Simulation summary

| Formula | Symmetry | Case | Functional | Remark | Result | measured |
|---|---|---|---|---|---|---|
| Ag₂HfBr₅Cl | Cm, monoclinic | - | PET-OMAD-S+D3(BJ) (machine-learned potential) | - | shear modulus (Hill average) 8.02 GPa; Young's modulus (Hill average) 21.67 GPa; highest zone-centre vibration of the computed cell 282.0 cm⁻¹; energy of mixing from Ag2HfCl6 and Ag2HfBr6 in the P-31m structure -0.957 meV/atom; Poisson's ratio (Hill average) 0.350 | - |
| CsTaOI₃Br | P1, triclinic | - | rVV10 | - | formation energy -1.65 eV per atom | - |
| CrCoPd₂ | P4/mmm, tetragonal | - | HISS | doubtful: it relaxed to a cell whose proportions differ from the given one's by over 8%; without LO-TO splitting | highest zone-center phonon frequency 233 cm⁻¹ | - |
| Ba₂Lu₂O₅ | P4/mmm, tetragonal | biaxially strained by +3% in the (001) plane, cell otherwise fixed | DSH+SOC | - | theoretical smallest direct gap 4.661 eV | - |
| NiCu₂ | P3̄m1, trigonal | +2.25% [112̄0] uniaxial strain | OFR2 | - | volume 11.0 Å³ per atom | - |
| ordered Ga₀.₂Al₀.₈P | I4̄, tetragonal | -1.6% (001) biaxial strain | BEEF-vdW | - | energy relative to the unstrained cell 4.590 meV/atom; mean in-plane stress, positive in tension -2.213 GPa | - |
| Hf₂Nb₃Mo | Cmmm, orthorhombic | - | rMGGAC | - | density of states within about 0.4 eV of the Fermi level 1.024 states/eV per atom | - |
| Na2Mg2SbBi | P4mm | - | HSE06 | - | theoretical smallest direct gap 1.230 eV; hole mass (harmonic mean over directions) 0.353 m_e | - |
| NbWCN | Amm2, orthorhombic | - | HISS | - | density of states within about 0.2 eV of the Fermi level 0.061 states/eV per atom | - |
| A15 V₃Pt | Pm3̄n, cubic | +0.8% (001) biaxial strain | PBEsol | without LO-TO splitting | highest zone-center phonon frequency 289 cm⁻¹ | - |
| wurtzite ZnTe | P63mc | +2.25% shear strain between [1-100] and [11-20] | M08-SO | - | theoretical smallest direct gap 3.656 eV | ZnTe (P63mc): band gap = 2.3 eV (nanostructure, micro-photoluminescence of single nanowires at room temperature) |
| Hf2ZrSSe5 | Cm | +2% biaxial strain in the (001) plane, other dimensions held | r²SCAN+D3(BJ) | - | lowest optical phonon at the zone centre (negative if imaginary) 55.50 cm⁻¹ | - |
| Ba₂CuPtGe₆ | Amm2, orthorhombic | - | MACE-MPA-0 (machine-learned potential) | - | shear modulus (Hill average) 29.19 GPa; Young's modulus (Hill average) 75.65 GPa; Poisson's ratio (Hill average) 0.296; longitudinal speed of sound in a polycrystal 3.725 km/s; transverse speed of sound in a polycrystal 2.005 km/s; elastic Debye temperature 237.3 K | - |
| Mg4Al | I4/m | - | PET-MAD-S 1.6 (machine-learned potential) | - | formation energy 0.01 eV per atom | - |
| Cr5Pb | Cmmm | - | r2SCAN | doubtful: it relaxed to a cell whose proportions differ from the given one's by over 8% | longitudinal speed of sound in a polycrystal 4.212 km/s; transverse speed of sound in a polycrystal 2.477 km/s; elastic Debye temperature 322.3 K | - |
| layered LiNbO₂ | - | +0.8% (112̄0) biaxial strain | HSE06 | - | theoretical band gap 2.33 eV | - |